Simulation summary

Ta₂O₃F₄ [P4/m] by r²SCAN → optical dielectric constant calculated with r2SCAN 2.92
CsCdNbTe4 [I-4] by HSE06 → calculated E_g 1.72 eV
Rb2NiP [P-3m1] by r²SCAN+rVV10, from the Fermi surface → directionally averaged Drude plasma energy 3.21 eV
LiSnCl₃ (lithium tin trichloride) [R-3] by PBE → calculated density 2.92 g/cm³, E_hull (compound itself excluded from the hull) 44 meV atom⁻¹, E_coh per atom 3.15 eV atom⁻¹
BeICl [I212121], temperature: 300, bands: hse06, carriers: holes, doping: 19 by strained cells' levels (r²SCAN, without spin-orbit coupling) → valence-band deformation potential 1.0 eV
Cs3Ca2Cl7 [I4/mmm] by HSE06 → calculated E_g 6.62 eV
GaGe₃As [R-3m] by r²SCAN+D4, averaged at 300 K → average hole effective mass 0.30 mₑ
Bi₄CuNi₂La₂ [P4mm], NSP calculation by r²SCAN+rVV10 → mean atomic volume 24.1 A^3/atom
zircon (ZrSiO₄), element: Si, hole: half by r²SCAN, with half a hole → Si K-edge first inflection point (half core hole) 1844.1 eV, photon energy of the first Si 1s absorption maximum with half a core electron removed 1848.9 eV, σ_abs at the first Si K-edge peak (0.5 core hole) 0.330 Mb, position of the most intense Si K-edge XANES peak in the half-core-hole approximation 1848.9 eV
Tl₁₂PdCe₄ [Im-3m] by r²SCAN → calculated density 11.23 g/cm³, E_hull (compound itself excluded from the hull) 22 meV atom⁻¹, E_coh per atom 3.00 eV atom⁻¹, electronic density of states at the Fermi level N(E_F) 0.52 per eV per atom
NaGe₃P₃ [Pmc2₁] by r²SCAN+rVV10 → mean atomic volume 22.3 A^3/atom [experiment: volume = 22.51 Å³/atom (93 K, diffraction)]
Pt₈Zr₄MgSc₃ [Pm-3m] by PBEsol → ΔH_f -1.03 eV atom⁻¹
Na₃AsS₃ (sodium thioarsenite) [P2₁3] by r²SCAN+rVV10 → maximum thickness-extensional electromechanical coupling k_t² 0.2 %, d_33,max 2.5 pC/N, maximum longitudinal piezoelectric stress coefficient 0.08 C m⁻², largest thin-film transverse piezoelectric coefficient e31,f 0.08 C m⁻², g_33,max 30.6 mV m/N, max. harvester FoM e31,f²/ε 0.1 GPa
rock salt scandium phosphide by r²SCAN+rVV10 → net magnetization 0.00 Bohr magnetons per atom
MoSI [F-43m] by r²SCAN → calculated density 5.89 g/cm³, E_hull (compound itself excluded from the hull) -3 meV atom⁻¹, E_coh per atom 4.01 eV atom⁻¹
LiYSn [P63mc] by r²SCAN → ΔH_f -0.77 eV atom⁻¹